Calculated properties

formula & space group & method & remark & result & observed \\
\hline
Mg3VO4 & P2/c & r2SCAN+U & - & max. atomic moment 2.20 Bohr magnetons; net magnetization 0.00 T; energy change from FM to the most stable non-FM ordering -144 meV per magnetic atom & - \\
Cu2HfO4 & I41/a & r2SCAN+U & the magnetic order is undecided & max. atomic moment 0.64 Bohr magnetons; net magnetization 0.00 T; energy change from FM to the most stable non-FM ordering 0.0 meV per magnetic atom & - \\
CdV2O4 & I41/a & r2SCAN+U & - & max. atomic moment 1.54 Bohr magnetons; net magnetization 0.00 T; energy change from FM to the most stable non-FM ordering -1 meV per magnetic atom & CdV2O4 (I41/amd): ordered moment = 1.19 μB (powder, for V) \\
Sr20La7O26 & Fm-3m & r²SCAN & - & max. atomic moment 0.13 Bohr magnetons; net magnetization 0.00 T; spin polarization ratio at the Fermi energy (absolute value) 0.00 %; energy change from FM to the most stable non-FM ordering -21.2 meV per magnetic atom & - \\
Cu4CdZnO8 & F-43m & r²SCAN & - & max. atomic moment 1.02 Bohr magnetons; net magnetization 0.62 T; energy change from FM to the most stable non-FM ordering 6 meV per magnetic atom & - \\
Cs2CoTeO6 & P-3m1 & r2SCAN+U & the magnetic order is undecided & max. atomic moment 1.08 Bohr magnetons; net magnetization 0.06 T; energy change from FM to the most stable non-FM ordering 0.0 meV per magnetic atom & - \\
Nb4VO5 & P4/mmm & GGA-PBEsol & the magnetic order is undecided & max. atomic moment 0.54 Bohr magnetons; net magnetization 0.02 T; spin polarization ratio at the Fermi energy (absolute value) 8 % & - \\
FeBe4 & I4/m & r²SCAN & - & max. atomic moment 1.80 Bohr magnetons; net magnetization 0.00 T; spin polarization ratio at the Fermi energy (absolute value) 0.00 %; energy change from FM to the most stable non-FM ordering -43 meV per magnetic atom & - \\
La2InO2 & I4/mmm & r²SCAN & - & max. atomic moment 0.65 Bohr magnetons; net magnetization 0.00 T; energy change from FM to the most stable non-FM ordering -32 meV per magnetic atom & - \\
Mn3Sb & I4/mmm & r²SCAN & - & max. atomic moment 3.72 Bohr magnetons; net magnetization 0.00 T; spin polarization ratio at the Fermi energy (absolute value) 0.00 %; energy change from FM to the most stable non-FM ordering -85 meV per magnetic atom & - \\
CuSnF6 & P-1 & r2SCAN+U & - & max. atomic moment 0.84 Bohr magnetons; net magnetization 0.00 T; energy change from FM to the most stable non-FM ordering -1 meV per magnetic atom & - \\
ZnMnS2 & Pmc21 & HSE & - & max. atomic moment 4.29 Bohr magnetons; net magnetization 0.00 T; energy change from FM to the most stable non-FM ordering -66 meV per magnetic atom & - \\
Fe11Co5 & P4/mmm & r²SCAN & - & max. atomic moment 2.92 Bohr magnetons; net magnetization 2.47 T; spin polarization ratio at the Fermi energy (absolute value) 33 % & - \\
Ta5Re4Ni & P4/m & r²SCAN & - & max. atomic moment 0.71 Bohr magnetons; net magnetization 0.00 T; spin polarization ratio at the Fermi energy (absolute value) 0.00 %; energy change from FM to the most stable non-FM ordering -12 meV per magnetic atom & - \\
Ag2Ni3Mn3FePd(PO4)6 & C2 & r2SCAN+U & - & max. atomic moment 4.29 Bohr magnetons; net magnetization 0.00 T; energy change from FM to the most stable non-FM ordering -7.5 meV per magnetic atom & - \\
Ba3Yb2Co2N4 & Pccn & r²SCAN & - & max. atomic moment 1.56 Bohr magnetons; net magnetization 0.00 T; spin polarization ratio at the Fermi energy (absolute value) 0.00 %; energy change from FM to the most stable non-FM ordering -16 meV per magnetic atom & - \\
Mn7FeNO17 & P1 & r2SCAN+U & - & max. atomic moment 3.89 Bohr magnetons; net magnetization 0.00 T; energy change from FM to the most stable non-FM ordering -27 meV per magnetic atom & - \\
BaMn2Sn2 & I4/mmm & r²SCAN & - & max. atomic moment 4.15 Bohr magnetons; net magnetization 0.00 T; spin polarization ratio at the Fermi energy (absolute value) 0.00 %; energy change from FM to the most stable non-FM ordering -93 meV per magnetic atom & - \\
Co3Mn7O11 & P21 & r2SCAN+U & the magnetic order is undecided & max. atomic moment 4.03 Bohr magnetons; net magnetization 0.14 T; energy change from FM to the most stable non-FM ordering -101 meV per magnetic atom & - \\
CaAgNiReO6 & P21 & r2SCAN+U & - & max. atomic moment 1.70 Bohr magnetons; net magnetization 0.00 T; energy change from FM to the most stable non-FM ordering -13 meV per magnetic atom & - \\
Zn4MnO5 & I-4m2 & r2SCAN+U & - & max. atomic moment 4.00 Bohr magnetons; net magnetization 0.00 T; energy change from FM to the most stable non-FM ordering -115 meV per magnetic atom & - \\
Nb2VB6 & R-3m & r²SCAN & - & max. atomic moment 1.04 Bohr magnetons; net magnetization 0.00 T; spin polarization ratio at the Fermi energy (absolute value) 0.00 %; energy change from FM to the most stable non-FM ordering -36.9 meV per magnetic atom & - \\
GaCr5Se8 & C2/m & r²SCAN & - & max. atomic moment 2.96 Bohr magnetons; net magnetization 0.58 T; energy change from FM to the most stable non-FM ordering 6 meV per magnetic atom & - \\
MnFe5Si2 & P4/mmm & r²SCAN & - & max. atomic moment 2.75 Bohr magnetons; net magnetization 0.00 T; spin polarization ratio at the Fermi energy (absolute value) 0.00 %; energy change from FM to the most stable non-FM ordering -26 meV per magnetic atom & - \\